DFT results

DFT-PBEsol predicts that rhombohedral ZrTiPt₂Si₂ (space group R3m, rhombohedral) has a calculated widest DOS gap near the Fermi level EF of 1.124 eV and a calculated E_gap (HOMO-LUMO) of 1.124 eV. Experimentally, undoped LiNb3O8 (P21/c) has a band gap of 3.89 eV (powder, optical absorption edge). hybrid DFT (HSE06) gives a neutral Nb vacancy (site 3 of 3) in triclinic LiNb₃O₈ (space group P1, triclinic) (36-atom supercell) (remark: doubtful) a calculated widest DOS gap near the Fermi level EF of 2.537 eV. HSE12s gives a sheet of TiS₃ a calculated widest DOS gap near the Fermi level EF of 1.132 eV and a calculated E_gap (HOMO-LUMO) of 1.132 eV. PBEsol0 gives a Pt substitutional on Te (next to 3 As) in trigonal Ge₂As₂Te₅ (space group P3̄m1, trigonal) (dopant: Pt, 20%) (remark: doubtful) a calculated widest DOS gap near the Fermi level EF of 0.733 eV and a calculated E_gap (HOMO-LUMO) of 0.733 eV. r2SCANh predicts that monoclinic MgZnSiO₄ (space group Cm, monoclinic) has a calculated widest DOS gap near the Fermi level EF of 3.929 eV and a calculated E_gap (HOMO-LUMO) of 3.929 eV. DSH gives a neutral Al vacancy (site 2 of 2) in BaAl4O7 (space group C2/c) (48-atom cell) (remark: doubtful) a calculated widest DOS gap near the Fermi level EF of 5.276 eV. hybrid DFT (HSE06) predicts that a neutral Al antisite on the Mg site in tetragonal MgAl₂Se₄ (space group P4̄2m, tetragonal) (28-atom supercell) has a calculated widest DOS gap near the Fermi level EF of 2.800 eV and a calculated E_gap (HOMO-LUMO) of 0.000 eV. hybrid DFT (HSE06) predicts that a Sb substitutional on P (next to 1 Al and 3 Ga) in orthorhombic Ga₃AlP₄ (space group I2₁2₁2₁, orthorhombic) (1-in-16 replacement) has a calculated widest DOS gap near the Fermi level EF of 1.995 eV and a calculated E_gap (HOMO-LUMO) of 1.995 eV. mBEEF gives tetragonal Cs₂Sr₂AsSb (space group P4mm, tetragonal) a calculated widest DOS gap near the Fermi level EF of 1.831 eV and a calculated E_gap (HOMO-LUMO) of 1.831 eV. In experiments on undoped Tl3NbS4 (I-43m), the band gap is 2.58 eV. hybrid DFT (HSE06) predicts that Hg substituting for Tl in Tl3NbS4 (space group I-43m) (16.7% Hg) has a calculated widest DOS gap near the Fermi level EF of 1.215 eV and a calculated E_gap (HOMO-LUMO) of 0.000 eV. As measured, undoped CaMoO4 (tetragonal scheelite, I41/a) has a band gap of 4.5 eV (single crystal, optical absorption). optB88-vdW gives a Zn substitutional on Mo in powellite (CaMoO₄) (1-in-4 replacement) a calculated widest DOS gap near the Fermi level EF of 2.358 eV and a calculated E_gap (HOMO-LUMO) of 0.490 eV. r2SCAN0+SOC predicts that stannite-type Cu₂HgSnTe₄ has a calculated widest DOS gap near the Fermi level EF of 1.030 eV and a calculated E_gap (HOMO-LUMO) of 1.030 eV. hybrid DFT (HSE06) gives Pb substituting for Al (site 3 of 3) in Ga4Al3P4As3 (space group R3m) (1 in 9) (remark: doubtful: the k-mesh, or the interpolation on it, may be too coarse) a calculated widest DOS gap near the Fermi level EF of 0.808 eV, a total magnetic moment per cell of 1 μB and a maximum atom-resolved spin moment of 0.112 μB. In the lab, GeO2 (rutile, P42/mnm) shows an optical gap of 5.35 eV (direct-allowed transition). r2SCAN50 predicts that tetragonal GeO₂ (space group I4/m, tetragonal) has a calculated widest DOS gap near the Fermi level EF of 8.678 eV and a calculated E_gap (HOMO-LUMO) of 8.678 eV. r2SCAN+rVV10 predicts that Ge substituting for Al (site 2 of 3) in ScGa3Al3N7 (space group Cm) (1 in 9) has a calculated widest DOS gap near the Fermi level EF of 3.035 eV and a calculated E_gap (HOMO-LUMO) of 0.000 eV. hybrid DFT (HSE06) gives a neutral Te vacancy (next to 1 In, 2 La and 3 Sr) in monoclinic Sr₂LaInTe₄ (space group P2/m, monoclinic) (32-atom supercell) (remark: doubtful: the moment doesn't fit the electron count, so bands are partly filled on this k-mesh) a calculated widest DOS gap near the Fermi level EF of 0.444 eV, a calculated E_gap (HOMO-LUMO) of 0.000 eV, a total magnetic moment per cell of 1 μB and a maximum atom-resolved spin moment of 0.136 μB. r2SCAN+D4 gives orthorhombic CuHgSI (space group Pna2₁, orthorhombic) a calculated widest DOS gap near the Fermi level EF of 0.910 eV and a calculated E_gap (HOMO-LUMO) of 0.910 eV. DFT (r2SCAN) predicts that a Lu substitutional on Sr in trigonal SrMg₅Bi₄ (space group P3̄m1, trigonal) (1-in-4 replacement) has a calculated widest DOS gap near the Fermi level EF of 0.493 eV and a calculated E_gap (HOMO-LUMO) of 0.000 eV. hybrid DFT (HSE06) gives a Si substitutional on P in orthorhombic Ga₃N₂P (space group Imm2, orthorhombic) (1-in-5 replacement) a calculated widest DOS gap near the Fermi level EF of 1.637 eV and a calculated E_gap (HOMO-LUMO) of 0.000 eV. hybrid DFT (HSE06) predicts that a Li substitutional on Ag in wurtz-stannite Ag₂CdSnS₄ (1-in-8 replacement) has a calculated widest DOS gap near the Fermi level EF of 1.599 eV and a calculated E_gap (HOMO-LUMO) of 1.599 eV. As measured, undoped AgAlO2 (3-layer polytype, R-3m) has a band gap of 3.2 eV (powder, diffuse reflectance). hybrid DFT (HSE06) predicts that a Ge substitutional on Ag in delafossite AgAlO₂ (space group R3̄m, rhombohedral) (dopant: Ge, 14.3%) has a calculated widest DOS gap near the Fermi level EF of 1.340 eV, a calculated E_gap (HOMO-LUMO) of 0.000 eV, a total magnetic moment per cell of 1 μB and a maximum atom-resolved spin moment of 0.266 μB. revPBE0 gives a Se substitutional on O (site 1 of 2) in rhombohedral CaNi₄O₈ (space group R3̄m, rhombohedral) (1-in-16 replacement) a calculated widest DOS gap near the Fermi level EF of 2.080 eV, a calculated E_gap (HOMO-LUMO) of 2.080 eV, a total magnetic moment per cell of 4 μB and a maximum atom-resolved spin moment of 1.741 μB. hybrid DFT (HSE06) gives Sb substituting for Te (next to 2 Cd and 2 Zn) in CdZnTe2 (space group C2) (16.7% Sb) a calculated widest DOS gap near the Fermi level EF of 1.339 eV and a calculated E_gap (HOMO-LUMO) of 0.000 eV. hybrid DFT (HSE06) predicts that monoclinic HgZn₂SeTe₂ (space group Cm, monoclinic) has a calculated widest DOS gap near the Fermi level EF of 0.764 eV and a calculated E_gap (HOMO-LUMO) of 0.764 eV.